Benchmark for orthorhombic OsB2 (Pmmn)

### Density
| source | value | notes |
|---|---|---|
| PBEsol | 12.89 g/cm³ | calculated |
| r²SCAN | 12.81 g/cm³ | calculated |
| r2SCAN+rVV10 | 12.88 g/cm³ | calculated |
| PBE | 12.65 g/cm³ | calculated |
| lab | 12.828 g/cm³ | X-ray |
| lab | 12.83 g/cm³ | orthorhombic, theoretical density from lattice |

### Bulk modulus
| source | value | notes |
|---|---|---|
| r2SCAN, Reuss's bound at 300 K | 309 GPa | calculated |
| PBE0 | 341 GPa | calculated |
| RPBE | 302 GPa | calculated |
| SCAN | 331 GPa | calculated |
| r2SCAN+D3 | 331 GPa | calculated |
| HSEsol | 350 GPa | calculated |
| LDA | 342 GPa | calculated |
| r²SCAN | 324 GPa | calculated |
| PBEsol | 330 GPa | calculated |
| BLYP | 278 GPa | calculated |
| B3LYP | 307 GPa | calculated |
| HSE06 | 339 GPa | calculated |
| PBE | 312 GPa | calculated |
| PET-OMAD, Reuss's bound at 300 K, on a structure that the potential relaxed and DFT didn't | 290 GPa | calculated |
| lab | 365 GPa | X-ray diffraction under pressure |
| lab | 343 GPa | equation of state |

### Band gap
| source | value | notes |
|---|---|---|
| AM05 | 0.00 eV | calculated |
| HSEsol | 0.00 eV | calculated |
| PBE | 0.00 eV | calculated |
| WC | 0.00 eV | calculated |
| PBEsol | 0.00 eV | calculated |
| revTPSS | 0.00 eV | calculated |
| r2SCAN+rVV10 | 0.00 eV | calculated |
| TPSS | 0.00 eV | calculated |
| PBEsol+SOC | 0.00 eV | calculated |
| r²SCAN | 0.00 eV | calculated |
| LDA | 0.00 eV | calculated |
| rMS-RPBEl | 0.00 eV | calculated |
| HSE06 | 0.00 eV | calculated |
| rSCAN | 0.00 eV | calculated |
| lab | 0 eV | a metal, no gap |

### Electron-phonon coupling
| source | value | notes |
|---|---|---|
| PBEsol | 0.466 | calculated |
| r²SCAN | 0.484 | calculated |
| linear response in PBEsol | 0.46 | calculated |
| lab | 0.41 | orthorhombic, ceramic, by McMillan's formula, heat capacity and Tc |
| lab | 0.5 | by McMillan's formula, inverted McMillan formula |